Simulation summary

When orthorhombic GeO2 in Fddd, No. 70 is calculated with PBEsol (remark: doubtful), the volume is 16.5 Å³ per atom. In the lab, GeO2 (P42/mnm) shows a volume of 9.26 Å³/atom (diffraction).